First-principles data

formula	space group	case	experimental value	method	remark	result
Ti4CrAlN2	P-6m2	uniaxially strained by +1% along [0001]	-	DFT (PBEsol)	-	density of electronic states g(E) within roughly 0.2 eV on either side of the Fermi level 0.698 states/eV per atom; degree of spin polarisation around EF -4.48 %; largest single-site spin moment (m_max) 2.169 μ_B; strain energy 1.060 meV/atom; σ_uniaxial (tensile > 0) 2.764 GPa
RhCo4Ni	P3m1	at 6 GPa	-	DFT-LDA	-	density of electronic states g(E) within roughly 0.2 eV on either side of the Fermi level 1.351 states/eV per atom; degree of spin polarisation around EF -33.22 %; largest single-site spin moment (m_max) 1.625 μ_B
bcc Mo	-	pressure: 5 GPa	-	PBE+rVV10L	-	density of electronic states g(E) within roughly 0.2 eV on either side of the Fermi level 0.622 states/eV per atom; ⟨vF⟩ 8.016 10⁵ m/s
ZrTiSi2	Pmn21	+1.6% biaxial strain parallel to (010)	-	DFT (PBEsol)	-	density of electronic states g(E) within roughly 0.2 eV on either side of the Fermi level 0.308 states/eV per atom
rock salt ZrN	-	-	shear modulus 153 GPa (rock salt, average shear modulus), Young's modulus 500 GPa (cubic), C11 471 GPa (rock salt), C12 88 GPa (295 K, neutron scattering)	r2SCAN meta-GGA	-	density of electronic states g(E) within roughly 0.2 eV on either side of the Fermi level 0.324 states/eV per atom; ⟨vF⟩ 10.46 10⁵ m/s; shear modulus (VRH average) 159.8 GPa; Hill-averaged Young's modulus 398.8 GPa; stiffness matrix element C11 559.4 GPa; stiffness matrix element C12 116.3 GPa
CuInO2	R3m	pressure: 1.5 GPa	-	PBE+D3	-	density of electronic states g(E) within roughly 0.2 eV on either side of the Fermi level 0.374 states/eV per atom; ⟨vF⟩ 1.842 10⁵ m/s
NbSn2S6	P-3m1	at 6 GPa	-	rVV10	-	density of electronic states g(E) within roughly 0.2 eV on either side of the Fermi level 0.262 states/eV per atom
PtSiC	F-43m	-	-	TPSS	-	density of electronic states g(E) within roughly 0.2 eV on either side of the Fermi level 0.443 states/eV per atom; ⟨vF⟩ 5.658 10⁵ m/s
AgIn	P-6m2	-	-	DFT-LDA	-	density of electronic states g(E) within roughly 0.2 eV on either side of the Fermi level 0.271 states/eV per atom; ⟨vF⟩ 11.35 10⁵ m/s
Zn3Mn	Pm-3m	-	-	DFT (PBEsol)	not the ground state	density of electronic states g(E) within roughly 0.2 eV on either side of the Fermi level 0.551 states/eV per atom; ⟨vF⟩ 4.644 10⁵ m/s; degree of spin polarisation around EF -12.36 %; shear modulus (VRH average) 60.85 GPa; Hill-averaged Young's modulus 152.4 GPa; stiffness matrix element C11 154.1 GPa
Ti3SSe5	-	sheet	-	DFT-LDA	-	density of electronic states g(E) within roughly 0.2 eV on either side of the Fermi level 0.292 states/eV per atom
Ti2CN	R-3m	pressure: 10 GPa	-	optB86b-vdW	-	density of electronic states g(E) within roughly 0.2 eV on either side of the Fermi level 0.315 states/eV per atom; ⟨vF⟩ 6.222 10⁵ m/s
PbSn	F222	-1% biaxial strain in the (100) plane	-	DFT-LDA	-	density of electronic states g(E) within roughly 0.2 eV on either side of the Fermi level 0.522 states/eV per atom
diamond-cubic Ge	Fd-3m	-	-	PBE+SOC	doubtful	density of electronic states g(E) within roughly 0.2 eV on either side of the Fermi level 0.028 states/eV per atom
BaCaSi4	P2/m	same cell size and shape as BaSrSi4	-	WC	-	density of electronic states g(E) within roughly 0.2 eV on either side of the Fermi level 0.215 states/eV per atom
1T-NbSe2	-	-1.5% biaxial strain parallel to (0001)	-	DFT-LDA	-	density of electronic states g(E) within roughly 0.2 eV on either side of the Fermi level 0.503 states/eV per atom; ⟨vF⟩ 5.673 10⁵ m/s; strain energy 5.240 meV/atom; average in-plane normal stress (+ tensile, − compressive) -2.886 GPa